{"formula": "Mg2HgSnSe4", "sg": "Pmm2", "xc": "HSEsol", "calculated band gap [eV]": 0.00}
{"formula": "silver gold selenide Ag3AuSe2", "sg": "R32", "xc": "HSE06", "calculated band gap [eV]": 0.65, "measured": "Ag3AuSe2 (I4132): band gap 0.9 eV (powder, diffuse reflectance)"}
{"formula": "La4LuZr3Bi2Sb2", "sg": "C2", "xc": "HSE12s", "calculated band gap [eV]": 0.00}
{"formula": "intermetallic Lu3PdNi2", "sg": "P4/mmm", "case": "-2% isotropic strain within the (100) plane", "xc": "HSE06", "calculated band gap [eV]": 0.00}